formula	space group	system	functional	remark	result	measured
nickel germanide (NiGe)	F-43m, #216	-	GGA-PBEsol	-	V/N 18.0 Å3/atom	NiGe (Pnma): volume = 13.40 Å³/atom (diffraction)
NbAl	R-3m	-	revPBE	-	V/N 17.6 Å3/atom	-
NaLiTa2O6	R3	-	GGA-PBE	-	hole conductivity effective mass (directional harmonic mean) 2.788 m_0	-
Fe2RuPd	Pmmm	-	GGA-PBEsol	-	V/N 12.6 Å3/atom	-
Li3N	P6/mmm	-0.5% biaxial strain in the (0001) plane	SevenNet-l3i5+D3(BJ) (machine-learned potential)	-	strain energy 0.300 meV/atom; average in-plane stress (tensile positive) -0.918 GPa	-
CaLi6Cl8	Fm-3m, #225	-	MACE-MPA-0 (machine-learned potential)	-	V/N 19.5 Å3/atom	-
molybdenum ditelluride (MoTe2)	-	free-standing 2D crystal, +1.5% uniaxial strain in its plane, at right angles to a shortest lattice vector	DFT-LDA	-	strain energy 2.151 meV/atom; uniaxial membrane stress (negative in compression) 1.307 N/m	-
Al4TeSeS2	P3m1, #156	+2% uniaxial strain along [11-20]	PBE+D3(BJ)	-	average strain perpendicular to the loading direction -0.493 %	-
Mo3W4	C2/m, #12	+1.5% uniaxial strain along [001], other dimensions held	GGA-PBE	-	density of states within about 0.2 eV of the Fermi energy 0.533 states/eV per atom	-
Ru2Ta3	P4/mmm, #123	-0.5% biaxial strain in the (100) plane	PET-MAD-S 1.6 (machine-learned potential)	-	strain energy 0.388 meV/atom; average in-plane stress (tensile positive) -0.818 GPa	-
NiFe2	C2/m, #12	+0.5% biaxial strain in the (001) plane	MEAM (force field)	-	V/N 11.7 Å3/atom	-
Si5Ge3Sn2	R3m, #160	-	MACE-MPA-0 (machine-learned potential)	-	VRH shear modulus G 31.90 GPa; Young's modulus (Voigt–Reuss–Hill average) 83.17 GPa; elastic constant C11 113.5 GPa; elastic constant C12 48.88 GPa; elastic constant C13 44.37 GPa; elastic constant C33 134.2 GPa	-
ReTaSe4	P-6m2, #187	-	GGA-PBE	-	density of states within about 0.2 eV of the Fermi energy 0.681 states/eV per atom; spin polarization near E_F 12.79 %; largest local spin magnetic moment μ_spin 0.421 μB	-
tungsten diphosphide (WP2)	C2/m, #12	-0.5% biaxial strain in the (001) plane	GGA-PBE	-	V/N 14.7 Å3/atom	unstrained WP2 (C2/m): volume = 14.60 Å³/atom (diffraction)
MoTiWS6	-	free-standing 2D crystal, +0.5% uniaxial strain in its plane, at right angles to a shortest lattice vector	CHGNet 0.3.0 (machine-learned potential)	-	strain energy 0.154 meV/atom; uniaxial membrane stress (negative in compression) 0.328 N/m	-
Al3PAs2	P3m1	+3% shear strain between [11-20] and [0001]	DFT-LDA	-	hole conductivity effective mass (directional harmonic mean) 0.294 m_0; strain energy 2.295 meV/atom; tangential stress 1.140 GPa	-
lutetium pyrosilicate (Lu2Si2O7)	Fd-3m, #227	+0.5% uniaxial strain along [110]	GGA-PBEsol	doubtful	hole conductivity effective mass (directional harmonic mean) 1.315 m_0	-
RePb2LiO6	Fm-3m, #225	-	GGA-PBEsol	without LO-TO splitting	ω_max(Γ) 820 1/cm	-
Al2In2S3Se	Pm, #6	+0.75% biaxial strain in the (010) plane	HSE06@PBE	-	calculated band gap 2.13 eV	-
scandium tantalate (ScTaO4)	Pc, #7	-	GGA-PBEsol	-	VRH shear modulus G 98.19 GPa; Young's modulus (Voigt–Reuss–Hill average) 249.5 GPa; Poisson's ratio (Voigt–Reuss–Hill average) 0.271; polycrystalline longitudinal sound velocity 6.469 km/s; transverse acoustic velocity v_T in polycrystalline form 3.627 km/s	-
tetragonal zirconia	-	-	PBE0	-	calculated band gap 6.44 eV	band gap = 5.8 eV (tetragonal)
PdFeB2	Pmc21, #26	-	SevenNet-l3i5 (machine-learned potential)	doubtful: it relaxed to a cell whose proportions differ from the given one's by over 8%	lowest optical phonon frequency at Γ (imaginary shown as negative) 51.00 1/cm	-
MgZn3O4	P3m1	-2% biaxial strain in the (0001) plane	HSE06@PBE	-	calculated band gap 2.99 eV	MgZn3O4 (alloy, P63mc): band gap = 3.83 eV (film, optical absorption)
In2Cu	I4/mmm, #139	-	GGA-PBE	-	lattice parameter a 3.183 Å; c lattice constant 12.51 Å; density ρ 7.677 g cm⁻³; mean NN distance 2.873 Å	-